Formula, Space group, Case, Method, Remark, Computed band gap [eV], measured
monoclinic FeMn3Pd3, "Cm, No. 8", -, HSE, not the ground state, 0.0, -
Ca2In6SiGe, Amm2, -, GGA-PBEsol, -, 0.0, -
trigonal CdHgMg2Se4, "P3m1, No. 156", -, HSE, -, 1.5, -
CaGa2SSe3, P1, -, r²SCAN, -, 3.0, -
orthorhombic dichromium boride, -, "+3.6% biaxial strain in the (001) plane, other dimensions held", HSE, -, 0.0, "unstrained Cr2B (Fddd): band gap = 0 eV (a metal, no gap)"
cubic Fe4MgTi, "F-43m, No. 216", -0.5% uniaxial strain along [111], DFT-LDA, -, 0.0, -
tetragonal CdNi6Ta, "P4/mmm, No. 123", "-3% biaxial strain in the (001) plane, other dimensions held", HSE, -, 0.0, -
cubic AgBaSbSr, "F-43m, No. 216", -, HSE, -, 0.4, -
orthorhombic Hg2MgTe5Zn2, "F222, No. 22", -, GGA-PBEsol, doubtful: it relaxed to a cell whose proportions differ from the given one's by over 8%, 0.3, -
tetragonal B2Fe2Pd, "P4/mbm, No. 127", -, HSE, -, 0.0, -
tetragonal Hg2S2SnTe, "I4/mmm, No. 139", -, HSE, -, 0.0, -
monoclinic BCCoSc, "Pm, No. 6", Pm order with 33% unlike pairs, r²SCAN, -, 0.0, -